{"compound": "SrAg2ZrSn2", "space_group": "R3m", "method": "rev-vdW-DF2", "atomic volume [Å³ per atom]": 26}
{"compound": "HfPtS2Se2", "space_group": "Pm", "method": "r²SCAN+rVV10", "atomic volume [Å³ per atom]": 22}
{"compound": "beta-Co", "method": "PBEsol", "atomic volume [Å³ per atom]": 10, "experiment": "volume = 11.13 Å³/atom (291 K, diffraction)"}
{"compound": "SnSb7", "space_group": "R3m", "method": "r²SCAN+D3(BJ)", "atomic volume [Å³ per atom]": 30}
{"compound": "PtS2", "space_group": "Pa-3", "method": "GFN1-xTB (tight binding)", "atomic volume [Å³ per atom]": 18, "experiment": "PtS2 (P-3m1): volume = 18.26 Å³/atom (diffraction)"}
{"compound": "NbMoS4", "space_group": "P-3m1", "method": "r²SCAN+D3(BJ)", "atomic volume [Å³ per atom]": 19}
{"compound": "YNbO4", "space_group": "P-4m2", "system": "under 6 GPa pressure", "method": "LDA", "atomic volume [Å³ per atom]": 11, "experiment": "YNbO4 (C2/c) at ambient pressure: volume = 12.36 Å³/atom (diffraction)"}
{"compound": "MgPr3Ni14", "space_group": "R3m", "method": "PBE", "atomic volume [Å³ per atom]": 14}
{"compound": "Na2ZnSiO4", "space_group": "Pc", "system": "biaxial ε_∥ = -2.4%, (001) plane", "method": "MACE-MPA-0 (machine-learned potential)", "atomic volume [Å³ per atom]": 13, "experiment": "unstrained Na2ZnSiO4 (Pc): volume = 12.51 Å³/atom (diffraction)"}
{"compound": "YNiSb", "space_group": "F-43m", "method": "r²SCAN", "atomic volume [Å³ per atom]": 21, "experiment": "volume = 20.96 Å³/atom (diffraction)"}
{"compound": "CuAu-ordered Ga2AsSb", "space_group": "P-4m2", "method": "PET-MAD-S 1.6+D3(BJ) (machine-learned potential)", "atomic volume [Å³ per atom]": 25}
{"compound": "ordered Hf0.25Zr0.75Si", "space_group": "Pm", "method": "PET-MAD-S 1.6 (machine-learned potential)", "atomic volume [Å³ per atom]": 18}
{"compound": "AlBP2", "space_group": "R3m", "system": "under 3 GPa pressure", "method": "PBEsol", "atomic volume [Å³ per atom]": 15}
{"compound": "AuAg2", "space_group": "I4/mmm", "method": "PBEsol", "atomic volume [Å³ per atom]": 17}
{"compound": "galena (PbS)", "system": "biaxial ε_∥ = +1.5%, (001) plane", "method": "PBE", "atomic volume [Å³ per atom]": 28, "experiment": "unstrained PbS (Fm-3m): volume = 25.86 Å³/atom (120 K, diffraction)"}
{"compound": "SrO", "space_group": "P4/nmm", "method": "LDA", "atomic volume [Å³ per atom]": 15, "experiment": "SrO (Fm-3m): volume = 17.19 Å³/atom (298 K, diffraction)"}